- BiInSe₂ (C2/m): r2SCAN+rVV10 bulk modulus B0 40 GPa
- MgCdZnO₃ (P4/nmm): DFT (r2SCAN) cell volume per atom 10.9 Å³ per atom
- Fe₈Ti₃O₁₈ (Cm): r2SCAN+U bulk modulus B0 104 GPa
- Cs2HgS2 (C2/m): r2SCAN+rVV10 density 4.80 g/cc, crystal binding energy relative to isolated atoms 2.71 eV/atom
- Pb5O4 (P4/n): r2SCAN+rVV10 total magnetic moment per atom 0.00 Bohr magnetons per atom
- WGaSi (C2): DFT (r2SCAN) cell volume per atom 14.2 Å³ per atom
- Li3FeN2 (Cmce): DFT (r2SCAN) cell volume per atom 9.1 Å³ per atom
- NiAl₂Cl₈ (nickel tetrachloroaluminate) (C2/c): r2SCAN+U+rVV10 (remark: the magnetic order is undecided) maximum local moment m_max 1.68 μB, Js 0.00 T, energy of the lowest non-ferromagnetic order relative to the ferromagnetic state 0.0 meV per magnetic atom
- Mn₂Cu (Immm), (110) surface plane: DFT (r2SCAN) workfunction 4.58 eV
- BaY₂SnSe₆ (Ima2): DFT (r2SCAN) calculated smallest direct gap 0.71 eV
- Fe₃Co₂Rh (P4/mmm): r2SCAN+rVV10 maximum local moment m_max 3.38 μB, Js 2.27 T, unsigned degree of spin polarisation at EF 49 %, energy of the lowest non-ferromagnetic order relative to the ferromagnetic state 27 meV per magnetic atom
- Ni₃TeO₆ (nickel orthotellurate) (R3): r2SCAN+U maximum local moment m_max 1.70 μB, Js 0.00 T, energy of the lowest non-ferromagnetic order relative to the ferromagnetic state -11 meV per magnetic atom [experimental value: ordered moment 1.93 μB (for Ni, taken as equal on the three Ni sites, at 1.5 K, by neutron diffraction, on a powder)]